| formula | symmetry | case | experiment | method | remark | formation energy from the elements [eV atom⁻¹] |
|---|---|---|---|---|---|---|
| LaYRh2In4 | C2/m | 2 + 2 superlattice | - | DFT (PBEsol) | - | -0.7 |
| K$_2$Ga$_2$O$_2$TeS | Pmm2, No. 25 | superlattice with a 1 + 1 repeat | - | DFT (PBEsol) | - | -1.1 |
| YSc2Pd3 | P4/mmm | - | - | r2SCAN-L | - | -0.8 |
| Hf$_3$SnN | Cmcm, No. 63 | - | - | DFT (r2SCAN) | - | -1.0 |
| Cu3 Mo1 Ni3 Ta1 | P3m1 | 2 + 2 superlattice | - | DFT (PBEsol) | - | 0.1 |
| In$_2$SeS | P4/nmm, No. 129 | superlattice with a 2 + 2 repeat | - | SG4 | - | -0.4 |
| NbCrB$_3$ | Amm2, No. 38 | superlattice with a 1 + 1 repeat | - | optPBE-vdW | doubtful: it includes the strain energy of another functional's geometry | -0.5 |
| AgScS$_2$ | I$\bar{4}$2d, No. 122 | - | - | MACE-MPA-0 (machine-learned potential) | - | -1.1 |
| AlGaSe$_3$ | Pmm2, No. 25 | superlattice with a 1 + 1 repeat | - | r2SCAN+D4 | - | -0.8 |
| Cu3AsSe4 | P-43m | - | Cu3AsSe4 (I-42m): formation enthalpy -146.3 kJ/mol, or -0.1895 eV/atom (powder, 298 K, EMF) | DFT (r2SCAN) | - | -0.2 |
| CdAt$_2$ | I$\bar{4}$2d, No. 122 | - | - | r2SCAN+SOC | - | -0.5 |
| HgSnSe | Cmme, No. 67 | - | - | r2SCAN-L | doubtful: it includes the strain energy of another functional's geometry | -0.3 |
| Sc2Ag2Cu2InGa | P-4m2 | 1 + 1 superlattice | - | PET-MAD-S 1.6 (machine-learned potential) | - | -0.3 |
| YSiGe | P6/mmm, No. 191 | superlattice with a 3 + 3 repeat | - | r2SCAN+D3(BJ)+SOC | - | -0.5 |
| TaIr2 | Cmmm | - | - | DFT (r2SCAN) | - | -0.7 |
| BaIrS$_2$ | Cmcm, No. 63 | - | - | TM | doubtful: it includes the strain energy of another functional's geometry | -1.2 |
| Ag$_2$AlGaO$_4$ | P$\bar{3}$m1, No. 164 | superlattice with a 1 + 1 repeat | - | DFT (r2SCAN) | - | -1.8 |
| Cd3 S1 Se1 Te4 Zn3 | Pm | 1 + 1 superlattice | - | PET-MAD-S 1.6 (machine-learned potential) | - | -0.6 |
| Sr$_2$Pd$_4$ZnGe$_3$ | P$\bar{4}$m2, No. 115 | - | - | revTPSS | doubtful: it includes the strain energy of another functional's geometry | -0.7 |
| SiSSe | C2/m, No. 12 | - | - | r2SCAN+D3(BJ) | - | -0.7 |
| PdPtB | P2/m, No. 10 | superlattice with a 2 + 2 repeat | - | DFT (r2SCAN) | - | -0.3 |
| Hf4Ir3Rh3 | Cmmm | 1 + 1 superlattice | - | PET-OMAD-S (machine-learned potential) | - | -0.7 |
| CdZn$_2$Bi$_2$ | P$\bar{3}$m1, No. 164 | - | - | hybrid DFT (HSE06) | doubtful: it includes the strain energy of another functional's geometry | 0.1 |
| ScPd | Pm$\bar{3}$m, No. 221 | - | formation enthalpy -179 kJ/mol | SevenNet-l3i5 (machine-learned potential) | - | -0.9 |
| SrCaIr2 | Pmc21 | - | - | DFT (r2SCAN) | - | -0.4 |
| LaYMnRh$_2$ | Pmmn, No. 59 | superlattice with a 2 + 2 repeat | - | PET-OMat-S (machine-learned potential) | - | -0.5 |
| Li$_3$AgH$_4$Se$_2$S$_2$ | P2, No. 3 | superlattice with a 2 + 2 repeat | - | hybrid DFT (HSE06) | - | -0.6 |
| V5Pd | P4/mmm | - | - | DFT (r2SCAN) | - | -0.1 |
| chalcopyrite MgSiAs2 | I-42d | - | - | PET-OMat-S (machine-learned potential) | - | -0.3 |
| MoCrNi | Imma | - | - | PET-OMat-S (machine-learned potential) | - | 0.0 |
| HfRuGe | Pnma, No. 62 | - | - | hybrid DFT (HSE06) | - | -0.9 |
| BeAlGaTe$_4$ | P1, No. 1 | superlattice with a 2 + 2 repeat | - | DFT (r2SCAN) | - | -0.5 |